Calculations on K₂SrSi₄ in No. 198 with HSE yield a calculated VBM–CBM gap of 2.24 eV. With r2SCANh, we obtain for BaHfSe₃ in No. 185 a calculated VBM–CBM gap of 0.98 eV. Calculations on InGa7As8 in F-43m with HSE yield a calculated VBM–CBM gap of 1.00 eV. Calculations on Ni3SnO5 in Pca21 with r2SCAN+U+rVV10 yield a calculated VBM–CBM gap of 1.25 eV. With r²SCAN, we obtain for Ca₂YP in No. 156 a calculated VBM–CBM gap of 0.00 eV. With r²SCAN, we obtain for TiTcO₄ in No. 65 a calculated VBM–CBM gap of 0.71 eV. With r2SCAN+U+rVV10, we obtain for CrC3O6 in C2/c a calculated VBM–CBM gap of 3.44 eV. With r²SCAN, we obtain for Cu₂NbO₄F in No. 129 a calculated VBM–CBM gap of 0.74 eV. With HSE, we obtain for RaAc2O4 in Cmcm a calculated VBM–CBM gap of 4.04 eV. Calculations on LiSmO₂ in No. 62 with r2SCANh (remark: 4f levels left out) yield a calculated VBM–CBM gap of 5.79 eV. With r²SCAN, we obtain for V₃GaC₂ in No. 194 a calculated VBM–CBM gap of 0.00 eV. With HSE, we obtain for CdTe2 in Pa-3 a calculated VBM–CBM gap of 1.07 eV. In the lab, CdTe2 (Pa-3) shows a band gap of 1.08 eV (film, indirect gap).